Calculated properties

Formula, Symmetry, System, Theory, Remark, Volume per atom [Å3/atom], experiment
Ti2AlN MAX phase, -, under uniaxial strain of -1.6% in the [0001] direction, r2SCAN, -, 13.0, -
NaSn2As2, R-3m, -, PET-MAD-S 1.6 (machine-learned potential), -, 25.6, volume = 25.55 Å³/atom (diffraction)
Cr2Rh3Cu, P4/mmm, -, PBEsol, -, 12.5, -
C18H12, C2/c, -, rVV10, -, 9.2, "volume = 9.49 Å³/atom (125 K, diffraction)"
Sn3SeTe2, P-3m1, -, PBEsol, -, 29.4, -
NaLu2NbO6, R3, "R3 site ordering, fraction of unlike pairs = 12%", r2SCAN, -, 13.6, -
BaAuP, I-4m2, -, HSE06, -, 25.7, -
Pt4CuZn3, I4/mmm, "(110) biaxial strain, ε = +1.5%", PBEsol, -, 14.0, -
HgInGa4Te8, P-42m, -, r2SCAN, -, 33.0, -
Zr2N2O, I4/mmm, -, SCAN+rVV10, -, 17.7, -
ZrTa2CrC4, R3m, -, r2SCAN, -, 11.1, -
Co4Si, I4/m, nonmagnetic calculation, r2SCAN, -, 10.1, -
C2H4O2SSe, Pc, P = 1.5 GPa, r2SCAN+D3(BJ), -, 10.6, "C2H4O2SSe (Pc) at ambient pressure: volume = 11.87 Å³/atom (173 K, diffraction)"
Mn3Ir, P63/mmc, P = 2 GPa, r2SCAN, -, 11.3, -
Al2GaP2As, I4mm, -, GFN1-xTB (tight binding), -, 17.4, -
gamma′-TiCo3, -, "(110) biaxial strain, ε = +3%", LDA, doubtful, 11.1, unstrained TiCo3 (Pm-3m): volume = 11.80 Å³/atom (diffraction)
IrRhIn4, P4/mmm, -, PET-OMAD-S (machine-learned potential), -, 21.0, -
Ti2TaMoC3, P-1, "(010) biaxial strain, ε = +0.5%", PET-MAD-S 1.6 (machine-learned potential), -, 11.9, -
Ni5Al7, Amm2, -, r2SCAN, -, 12.8, -
V4Zr, I4/m, -, PBEsol, -, 14.8, -
Hg2Zn5Se7, I-4m2, -, Stillinger-Weber (force field), -, 24.2, -
Ta3NbW2Ag2, Pmm2, P = 3 GPa, r2SCAN, -, 17.1, -
FeNi4In5, P4/mmm, -, r2SCAN, -, 15.4, -
SrNb2Se6, P-31m, -, HSE06, -, 28.4, -